DFT results

CrSi<sub>2</sub>(110) slab in I4/mmm, No. 139, 8.7 Å film by DFT-PBEsol (remark: doubtful) -> work function Φ 4.3 eV [experimental value: CrSi2 (P6222): work function 3.7 eV]
CrAs, (010)-oriented film, about 7 Å thick by DFT (LDA) -> work function Φ 5.0 eV
WVO<sub>4</sub>(010) slab in Cmmm, No. 65, 10.3 Å film by DFT-PBE -> work function Φ 5.0 eV
WIrO<sub>4</sub>(010) slab in Cmmm, No. 65, 6.7 Å film by DFT-PBEsol -> work function Φ 5.6 eV
Fe2CoPd in Cmcm, (001) surface, 6.1 Å film by DFT-PBEsol -> work function Φ 4.8 eV
HfGa(11-20) slab in P-6m2, No. 187, 6.2 Å film by DFT-PBE -> work function Φ 3.3 eV
PdNiGeSi in Pmn21, (010) surface, 5.5 Å film by DFT-PBE -> work function Φ 4.6 eV
La<sub>3</sub>Sc(0001) slab in P6<sub>3</sub>/mmc, No. 194, 11.3 Å film by DFT (LDA) -> work function Φ 3.6 eV
L10 NiMn(110) slab in P4/mmm, No. 123, 6.1 Å film by DFT-PBE -> work function Φ 4.5 eV
GaAl2 in Immm, (001) surface, 13.0 Å film by DFT-r2SCAN -> work function Φ 4.3 eV
TiVMnCo(110) slab in P4mm, No. 99, 4.1 Å film by DFT-PBEsol -> work function Φ 4.0 eV
LaY(11-20) slab in R3m, No. 160, 5.5 Å film by DFT-PBE -> work function Φ 2.8 eV
Pd(111) slab in Fm-3m, No. 225, 11.2 Å film by optB88-vdW -> work function Φ 5.5 eV [experimental value: work function 5.67 eV ((111) face, from a review of measurements)]
TiPI in P3m1, No. 156, free-standing 2D crystal, 4 layers by DFT-PBE (remark: doubtful) -> work function Φ 3.7 eV
PdTa<sub>2</sub>Se<sub>5</sub>, free-standing 2D crystal by DFT-HSE06 (remark: doubtful: the step to a band edge, which was taken from another method's bands, may not hold here) -> work function Φ 5.2 eV
Cu, (111)-oriented film, about 10 Å thick, with Ni for the outermost Cu by revPBE -> work function Φ 5.0 eV
WMo<sub>2</sub>Si<sub>6</sub>(001) slab in C222, No. 21, 6.6 Å film by optB86b-vdW -> work function Φ 4.4 eV
MgCuP(100) slab in Pnma, No. 62, 12.9 Å film by DFT (LDA) -> work function Φ 2.4 eV
KBiS<sub>2</sub>(110) slab in P4/mmm, No. 123, 8.9 Å film by HSE03 (remark: doubtful: the step to a band edge, which was taken from another method's bands, may not hold here) -> work function Φ 4.3 eV
HfMoCN(11-20) slab in P3m1, No. 156, 4.5 Å film by DFT (LDA) -> work function Φ 3.7 eV
AlB2-type CrB<sub>2</sub>(11-20) slab, 7.4 Å film by DFT (LDA) -> work function Φ 5.8 eV [experimental value: CrB2 (P6/mmm): work function 3.18 eV]
Mn<sub>3</sub>Pt(10-10) slab in P6<sub>3</sub>/mmc, No. 194, 8.9 Å film by DFT-PBEsol (remark: doubtful) -> work function Φ 5.0 eV
HfC, (001)-oriented film, about 12 Å thick by DFT-PBE -> work function Φ 4.2 eV
ZnSiP<sub>2</sub>(11-20) slab in R3m, No. 160, 5.7 Å film by DFT-PBE -> work function Φ 5.4 eV